Measurements on unstrained Al2O3 (R-3c) find a band gap of 9.57 eV (at an unstated temperature, by vacuum ultraviolet spectroscopy). When Al2O3 in Pna21 (-1.2% biaxial strain in the (010) plane) is calculated with PBE, the theoretical direct band gap is 4.944 eV.
We ran rev-vdW-DF2 on SnGeO2 in P4/nmm and found that its theoretical direct band gap is 1.970 eV.
When TiGeC2 in P6_3mc, no. 186 ((0001) plane strained biaxially by -0.8%) is calculated with GW (G0W0@PBE), the theoretical direct band gap is 1.674 eV.
When MnZrO3 in R-3, no. 148 is calculated with AM05, the theoretical direct band gap is 1.962 eV.